Calculated properties

Formula & Space group & Case & Method & Volume [Å³/atom] & lab value \\
\hline
RbAg2AsS4 & I-42m, no. 121 & - & r²SCAN & 24 & - \\
Au3Cd & Pm-3n, no. 223 & no spin & r²SCAN & 19 & Au3Cd (P4/mmm): volume = 17.46 Å³/atom (diffraction) \\